r2SCAN gives Co2BeB2 in P4/mbm a highest vibration at Γ, without the longitudinal shift of 844 cm⁻¹, a lowest optical vibration of 133 cm⁻¹ and a root-mean-square frequency of the vibrations of 450 cm⁻¹.
Experimentally, CuAlO2 (R-3m) has a highest zone-centre phonon of 767.2 cm⁻¹ (rhombohedral delafossite, Raman spectroscopy). r2SCAN+U gives delafossite copper aluminum oxide in R-3m a highest vibration at Γ, without the longitudinal shift of 768 cm⁻¹, a share of the strongest infrared line in the strength of all of 63 %, a strength of the strongest infrared line of 1610 km/mol per formula unit, a strength per volume of all the infrared lines of 64.29 km/mol per Å³ and a frequency of the strongest infrared line of 505 cm⁻¹.
r2SCAN gives scandium ruthenium germanide (ScRu2Ge2) in Pbcm a highest vibration at Γ, without the longitudinal shift of 316 cm⁻¹, a lowest optical vibration of 82 cm⁻¹ and a frequency of Sc in step with its own copies of 199 cm⁻¹.
As measured, ZrO2 (monoclinic, P21/c) has a highest zone-centre phonon of 757 cm⁻¹ (highest Raman-active mode, Raman spectroscopy). r2SCAN predicts that zirconia in Pbcn has a highest vibration at Γ, without the longitudinal shift of 768 cm⁻¹, a scattering efficiency of the strongest Raman line between 120 and 400 cm⁻¹ of 83.2 10⁻⁹ per cm and steradian, a share of the strongest Raman line between 120 and 400 cm⁻¹ in the spectrum's area of 9 % and a scattering efficiency of all the Raman lines between 120 and 400 cm⁻¹, longitudinal ones aside of 354.1 10⁻⁹ per cm and steradian.
r2SCAN gives intermetallic YCuGa6 in P4/mmm a highest vibration at Γ, without the longitudinal shift of 284 cm⁻¹ and a lowest optical vibration of -21 cm⁻¹.
r2SCAN+rVV10 gives barium praseodymium phosphide (Ba3Pr4P5) in P-3m1 a highest vibration at Γ, without the longitudinal shift of 286 cm⁻¹ and a lowest optical vibration of -7 cm⁻¹.
r2SCAN gives aluminum molybdate in Pbcn a highest vibration at Γ, without the longitudinal shift of 1042 cm⁻¹, a share of the strongest infrared line between 770 and 1250 cm⁻¹ in the strength of all of 14 %, a strength of the strongest infrared line between 770 and 1250 cm⁻¹ of 2130 km/mol per formula unit, a strength per volume of all the infrared lines between 770 and 1250 cm⁻¹ of 35.01 km/mol per Å³ and a strongest infrared line between 770 and 1250 cm⁻¹ of 890 cm⁻¹.
r2SCAN+U predicts that delafossite CuCoO2 in R-3m has a highest vibration at Γ, without the longitudinal shift of 738 cm⁻¹, a share of the strongest infrared line in the strength of all of 80 %, a strength of the strongest infrared line of 1128 km/mol per formula unit, a strength per volume of all the infrared lines of 35.79 km/mol per Å³ and a frequency of the strongest infrared line of 618 cm⁻¹.